CaPbF4 [R-3m]
functional: PBEsol
conduction-band effective mass: 0.57 m_0

Hf3ZrO8 [P1], +1.5% biaxial strain in the (001) plane, other dimensions held
functional: PBE
calculated smallest direct gap: 4.267 eV

Co₂NBr [P3m1, No. 156]
functional: LDA
remark: doubtful
magnetic moment per atom: 0.31 μB per atom

BaNCSCl [P2₁/m, No. 11]
functional: SevenNet-l3i5 (machine-learned potential)
E_form: -1.17 eV per atom

Si₅C₃Ge₂ [I4̄m2, No. 119], -1.6% (001) biaxial strain
functional: PBEsol
remark: doubtful
strain energy per atom: 4.440 meV/atom

A15 Ta₃Sb
functional: MS2
average DOS within approximately ±0.2 eV of the Fermi level: 0.358 states/eV per atom

2H-WSe₂ [P6₃/mmc, No. 194]
functional: optB88-vdW
calculated smallest direct gap: 1.433 eV
measured: smallest direct gap 1.69 eV (0 K, reflectance of the A exciton)

TiZrSr₂O₆ [Amm2, No. 38], input structure: Amm2 (No. 38)
functional: PBE
bulk modulus K: 123 GPa

ordered Si₀.₅Sn₀.₅ [P3m1, No. 156]
functional: PBEsol
mass density: 4.548 g/cm3
mean NN distance: 2.518 angstrom
a-axis length: 4.205 angstrom
lattice constant c: 10.50 angstrom
average nearest-neighbor distance at the 4-coordinate Sn site: 2.695 angstrom

CuPt-ordered GaAlAs2 [R3m]
functional: RPBE+D3
V/N: 23.3 A^3/atom

Li2La2SnSi2 [Cmc21]
functional: PET-OMat-S (machine-learned potential)
E_form: -0.59 eV per atom

Zn₂AuMn₃ [Cmmm, No. 65], ε_[001] = +1.6%, uniaxial
functional: RPBE
average DOS within approximately ±0.2 eV of the Fermi level: 0.806 states/eV per atom
spin polarization P close to the Fermi level: -62.30 %
largest local spin magnetic moment μ_spin: 3.329 μB

cubic perovskite TaAgO₃, +4.5% (001) biaxial strain
functional: HSEsol
calculated smallest direct gap: 3.234 eV

AlPtMo₆ [Pm3̄, No. 200], ε_[110] = +1.5%, uniaxial
functional: PBEsol
calculated energy band gap: 0.00 eV

Al₂NAs [P3m1, No. 156]
functional: LDA
average DOS within approximately ±0.4 eV of the Fermi level: 0.252 states/eV per atom

AlGa₅As₆ [Cm, No. 8], +1% (001) biaxial strain
functional: PBE
calculated smallest direct gap: 0.211 eV

Sn₃Zr₃N₈ [R3, No. 146]
functional: MACE-MPA-0 (machine-learned potential)
E_form: -0.50 eV per atom

AlCs₃O₃ [P2₁/c, No. 14]
functional: PBE
calculated energy band gap: 2.60 eV

BiSbSTe₂ [R3m, No. 160]
functional: PBE+D3(BJ)
V/N: 29.6 A^3/atom

HfZrTi2N4 [Pmm2]
functional: PBEsol
average DOS within approximately ±0.2 eV of the Fermi level: 0.273 states/eV per atom

B2 RuSi
functional: r2SCAN
V/N: 12.4 A^3/atom

Ca₂AsH [P6̄m2, No. 187], pressurized to 6 GPa
functional: PBEsol
V/N: 24.4 A^3/atom

GaSc3O6 [R3], -0.5% biaxial strain in the (0001) plane
functional: GW (G0W0@PBE)
calculated smallest direct gap: 6.630 eV

PbNaI₃ [Pm3̄m, No. 221]
functional: LDA+SOC
remark: doubtful: it includes the strain energy of another functional's geometry
E_form: -0.89 eV per atom

TiZrPb₂O₆ [I4mm, No. 107], -0.8% (001) biaxial strain
functional: PET-MAD-S 1.6 (machine-learned potential)
V/N: 13.5 A^3/atom

Ti₃Hf₂B₂C₃ [Cm, No. 8]
functional: LDA
remark: doubtful: it includes the strain energy of another functional's geometry
E_form: -0.67 eV per atom

Al₄GaScN₆ [Cm, No. 8]
functional: PET-MAD-S 1.6 (machine-learned potential)
V/N: 11.2 A^3/atom

ZnCaO₂ [P3m1, No. 156], pressurized to 0.5 GPa
functional: HSE06@PBE
calculated energy band gap: 3.14 eV

CrF₃ [R3̄c, No. 167], +2.4% (0001) biaxial strain
functional: PBEsol+U
magnetic moment per atom: 0.75 μB per atom

FeNi2O4 [Fd-3m], +0.5% biaxial strain in the (001) plane
functional: PBE
remark: doubtful
V/N: 9.5 A^3/atom

Cu₂CsBr₃ [Cmcm, No. 63]
functional: PBE0+D4
calculated energy band gap: 4.06 eV
measured: optical gap 3.89 eV (powder, photoluminescence excitation peak at room temperature)

VCuKN₂ [P4̄m2, No. 115]
functional: PBE
average DOS within approximately ±0.2 eV of the Fermi level: 0.367 states/eV per atom
spin polarization P close to the Fermi level: 51.49 %
largest local spin magnetic moment μ_spin: 0.842 μB